Simulation summary

r²SCAN+D3(BJ) predicts that monoclinic ordered HfSe1.5Te0.5 (Cm, #8) has a unit-cell parameter a of 14.40 Å, a b lattice parameter of 3.810 Å and a lattice constant c of 13.18 Å. DFT-PBEsol gives Br substituting for O (6-fold site) in Sr6HfO8 (Fm-3m) (6.25% Br) a unit-cell parameter a of 10.23 Å, an average of the 6 shortest interatomic distances from the doping site of 2.759 Å and a volume change per atom of 5.048 %. DFT-r2SCAN predicts that Cl substituting for C in Ni6In2C (P4/mmm) (1 in 4) has a unit-cell parameter a of 3.845 Å, a lattice constant c of 7.533 Å, an average of the 6 shortest interatomic distances from the doping site of 2.312 Å and a volume change per atom of 3.809 %. DFT-r2SCAN gives Cd_Ca in monoclinic BaCaLa2Rh (P2/m, #10) (1 in every 6 substituted) a unit-cell parameter a of 5.590 Å, a b lattice parameter of 5.564 Å, a lattice constant c of 6.031 Å, an average of the 2 shortest interatomic distances from the doping site of 2.759 Å and a volume change per atom of -2.855 %. DFT-r2SCAN predicts that Ca_Ni in dinickel orthosilicate spinel (1 in every 16 substituted) has a unit-cell parameter a of 8.084 Å, an average of the 6 shortest interatomic distances from the doping site of 2.219 Å and a volume change per atom of 1.585 %. DFT-PBEsol predicts that Mn_Fe in trigonal FeCo3Ga2 (P-3m1, #164) (doped with 16.7% manganese) has a unit-cell parameter a of 3.992 Å, a lattice constant c of 9.815 Å, an average of the 8 shortest interatomic distances from the doping site of 2.466 Å and a volume change per atom of 0.065 %. DFT-r2SCAN gives padmaite (PdBiSe) a unit-cell parameter a of 6.501 Å, a density of 9.534 g/cm³, a mean nearest-neighbour (NN) spacing of 2.682 Å and an average distance between Se and its 4 nearest neighbours of 2.678 Å. Experiment gives it a = 6.432 Å and a density of 9.86 g/cm³ (padmaite, calculated from X-ray cell). DFT-r2SCAN gives orthorhombic Ba2Lu2O5 (Ima2, #46) a unit-cell parameter a of 16.55 Å, a b lattice parameter of 6.312 Å and a lattice constant c of 6.132 Å. DFT-r2SCAN gives Sc_W in tetragonal tungstia (WO3) (P-42_1m, #113) (1 in every 8 substituted) a unit-cell parameter a of 7.775 Å, a lattice constant c of 3.792 Å, an average of the 6 shortest interatomic distances from the doping site of 2.042 Å and a volume change per atom of 2.741 %. DFT-r2SCAN gives tetragonal BaRuO4 (I4_1/a, #88) (remark: not the ground state) a unit-cell parameter a of 5.575 Å, a lattice constant c of 12.88 Å, a density of 5.019 g/cm³, a mean nearest-neighbour (NN) spacing of 1.938 Å and an average distance between Ba and its 8 nearest neighbours of 2.758 Å. DFT-r2SCAN predicts that Li_In in thortveitite-type indium pyrosilicate (1 in every 6 substituted) has a unit-cell parameter a of 6.592 Å, a b lattice parameter of 8.692 Å, a lattice constant c of 4.736 Å, an average of the 6 shortest interatomic distances from the doping site of 2.236 Å and a volume change per atom of 0.302 %. DFT-r2SCAN predicts that trigonal ordered InP0.375As0.625 (P3m1, #156) has a unit-cell parameter a of 4.256 Å and a lattice constant c of 27.98 Å.